Computed values

Task: estimate the DFT (PBEsol) result for a sheet of MoReTe4 (+2.4% uniaxial strain along a shortest lattice vector).
Answer: lattice constant a 3.428 Å, lattice constant b 6.108 Å, mean distance to the nearest neighbour 2.679 Å, height between the outermost atoms 3.985 Å, shortest distance from Mo to its first shell of neighbours 2.721 Å and longest distance from Mo to its first shell of neighbours 2.972 Å

Q: What does DFT (PBE) give for CuO (P63mc)?
A: The density of states within about 0.2 eV of the Fermi level is 1.122 states/eV per atom and the mean Fermi velocity is 2.275 10⁵ m/s.

Q: What does DFT (PBEsol) give for HfGeSiO₆ (P2, #3)?
A: The formation energy is -2.46 eV per atom.

Task: estimate the DFT (PBEsol) result for ordered Ga₀.₅Al₀.₅N (R-3m, #166) (biaxially strained by +2% in the (0001) plane).
Answer: lowest optical phonon at the zone centre (negative if imaginary) 178.5 cm⁻¹, mean electronic relative permittivity 6.571, long-wavelength refractive index (mean over directions) 2.563 and birefringence (extraordinary less ordinary index) -0.027
As measured, Ga0.5Al0.5N (alloy, P63mc) has an electronic permittivity of 4.4 (film, in the basal plane, infrared ellipsometry).

Q: What does MACE-MPA-0 (machine-learned potential) give for RuWO₅ (I4mm, #107)?
A: The volume is 17.7 Å³ per atom.

Task: estimate the DFT (PBE) result for cubic SrZrO₃.
Answer: formation energy -3.21 eV per atom
In the lab, SrZrO3 (Pnma) shows a formation enthalpy of -1767.3 kJ/mol (298 K).

Task: estimate the DFT (PBEsol) result for rutile SnO2 (P42/mnm) (at 5 GPa) (remark: without LO-TO splitting).
Answer: highest zone-center phonon 764 cm⁻¹
In experiments on SnO2 (rutile, P42/mnm) at ambient pressure, the highest zone-centre phonon is 779.5 cm⁻¹ (powder, 80 K, Raman spectroscopy).

Task: estimate the DFT (PBE) result for BaPd₂PAs (P4mm, #99) (remark: without LO-TO splitting).
Answer: highest zone-center phonon 272 cm⁻¹

Task: estimate the DFT (PBE) result for ordered In₀.₅Ga₀.₅P₀.₅As₀.₅ (R3m, #160).
Answer: lattice constant a 4.131 Å, lattice constant c 20.41 Å, density 4.795 g/cm³ and mean distance to the nearest neighbour 2.506 Å

Q: What does r2SCAN meta-GGA give for ordered Ba₀.₅Ca₀.₅SnO₃ (P4/mmm, #123)?
A: The volume is 13.6 Å³ per atom.

Task: estimate the DFT (PBEsol) result for InGe₂NbO₆ (P4/mmm, #123).
Answer: density 5.687 g/cm³, mean distance to the nearest neighbour 2.111 Å, lattice constant a 4.020 Å, lattice constant c 8.111 Å and mean distance from the Ge site to its 12 nearest neighbours 2.869 Å

Task: estimate the MS2 result for HfZrNbN₃ (Imm2, #44).
Answer: density of states within about 0.2 eV of the Fermi level 0.321 states/eV per atom

Task: estimate the DFT (PBEsol) result for ordered CuTe₀.₅Se₀.₅ (P-6m2, #187).
Answer: density 6.324 g/cm³, mean distance to the nearest neighbour 2.437 Å, lattice constant a 4.120 Å, lattice constant c 17.88 Å and mean distance from the Te site to its first shell of neighbours 2.496 Å

Q: What does Tersoff (force field) give for ordered Ge₀.₁₂₅Si₀.₈₇₅ (R3m, #160) (-4.5% (0001) biaxial strain, out-of-plane dimension fixed)?
A: The energy relative to the unstrained cell is 66.59 meV/atom and the mean in-plane stress, positive in tension is -12.74 GPa.

Task: estimate the r2SCAN meta-GGA result for SrCrNiO₄ (Pmmn, #59).
Answer: largest spin moment on one atom 2.580 μB

Task: estimate the HSE06@PBE result for ZnSnPAs (I2₁2₁2₁, #24).
Answer: calculated band gap 0.83 eV

Q: What does DFT (PBE) give for Ho₄NiGa₁₂ (Im-3m, #229)?
A: The volume is 18.5 Å³ per atom.

Task: estimate the PW91 result for LiNbCl₆ (R-3, #148).
Answer: hole mass (harmonic mean over directions) 2.849 m_e

Q: What does PET-OMAD-S (machine-learned potential) give for Ga2AlSb3 (P3m1) (+0.8% biaxial strain in the (0001) plane)?
A: The volume is 29.1 Å³ per atom.

Task: estimate the r2SCAN meta-GGA result for Cs₂CuAlCl₆ (Fm-3m, #225).
Answer: volume 24.8 Å³ per atom

Q: What does rev-vdW-DF2 give for ordered W₀.₅Mo₀.₅Se₂ (P-6m2, #187)?
A: The electron effective mass is 0.53 electron masses.

Task: estimate the DFT (PBE) result for MoPt2-type VPt2 (Immm) (-1.2% biaxial strain in the (100) plane).
Answer: density of states within about 0.2 eV of the Fermi level 0.734 states/eV per atom, mean Fermi velocity 4.302 10⁵ m/s, energy relative to the unstrained cell 6.618 meV/atom and mean in-plane stress, positive in tension -6.029 GPa

Task: estimate the DFT (PBEsol) result for Mn₄SnN₄ (P-43m, #215) (remark: doubtful).
Answer: magnetic moment 0.85 μB per atom

Q: What does DFT (PBE) give for Li₄CuInSn₂ (R-3m, #166)?
A: The density of states within about 0.2 eV of the Fermi level is 0.333 states/eV per atom.